With r2SCAN, we obtain for the (11-20) surface plane of BaPt3 intermetallic [R-3m] (6.8 Å slab) a density of states within about 0.2 eV of the Fermi energy of 0.766 states/eV per atom.
Calculations on Sc4HfCu5 [P4/mmm] with r2SCAN yield a density of states within about 0.2 eV of the Fermi energy of 0.771 states/eV per atom.
Calculations on the (110) surface plane of Ta3W2Ru intermetallic [P4/mmm] (9.0 Å slab) with optB88-vdW yield a density of states within about 0.2 eV of the Fermi energy of 0.805 states/eV per atom.
Calculations on a (110) slab of MgNi2Ga intermetallic (thickness ~8 Å, In replacing the outermost Ga atoms) with HSE06 (remark: doubtful) yield a density of states within about 0.2 eV of the Fermi energy of 0.342 states/eV per atom.
Calculations on the (110) surface of Nb4N5 [I4/m] (14.5 Å film) with LDA yield a density of states within about 0.2 eV of the Fermi energy of 0.205 states/eV per atom.
With PBEsol, we obtain for the (10-10) surface plane of Y3RhGa3Sn2 intermetallic [P-62m] (6.2 Å slab) (remark: doubtful) a density of states within about 0.2 eV of the Fermi energy of 0.644 states/eV per atom.
Calculations on the (010) surface plane of V11Cr intermetallic [Cmmm] (6.3 Å slab) with LDA yield a density of states within about 0.2 eV of the Fermi energy of 1.587 states/eV per atom.
Calculations on the (10-11) surface plane of copper germanide (Cu3Ge) [P63/mmc] (12.2 Å slab) with LDA (VWN) yield a density of states within about 0.2 eV of the Fermi energy of 0.314 states/eV per atom.
Calculations on the (100) surface plane of Ba3Pd2Ga2 intermetallic [Immm] (6.5 Å slab) with WC yield a density of states within about 0.2 eV of the Fermi energy of 0.751 states/eV per atom.
With rMS-RPBEl, we obtain for the (11-20) surface plane of magnesium iridium platinum silicide (Mg4IrPtSi2) [P-6m2] (10.5 Å slab) a density of states within about 0.2 eV of the Fermi energy of 0.283 states/eV per atom.
With BEEF-vdW, we obtain for Co6PdNi intermetallic [P3m1] a density of states within about 0.2 eV of the Fermi energy of 0.967 states/eV per atom, a spin polarization P close to the Fermi level of -68.77 % and a maximum atom-resolved spin moment of 1.798 μ_B.
Calculations on the (110) surface plane of Ti2TaRh3 intermetallic [P4/mmm] (8.2 Å slab) with BEEF-vdW yield a density of states within about 0.2 eV of the Fermi energy of 1.037 states/eV per atom.
With HSEsol, we obtain for the (110) surface plane of YAl intermetallic [Pm-3m] (7.6 Å slab) a density of states within about 0.2 eV of the Fermi energy of 0.642 states/eV per atom.
Calculations on the (101) surface plane of Co2NiAl3 intermetallic [P4/mmm] (10.7 Å slab) with HSE06 yield a density of states within about 0.2 eV of the Fermi energy of 0.342 states/eV per atom.
With r2SCAN, we obtain for chromium gallium antimonide (CrGa2Sb2) [Ibam] a density of states within about 0.2 eV of the Fermi energy of 0.185 states/eV per atom, a spin polarization P close to the Fermi level of -20.93 % and a maximum atom-resolved spin moment of 2.373 μ_B. As measured, CrGa2Sb2 (orthorhombic Iba2) has an ordered moment of 1.5 μB (ceramic, for Cr, SQUID magnetometry).
Calculations on the (100) surface of TiRh2Al [I4/mmm] (6.2 Å film) with r2SCAN yield a density of states within about 0.2 eV of the Fermi energy of 0.893 states/eV per atom.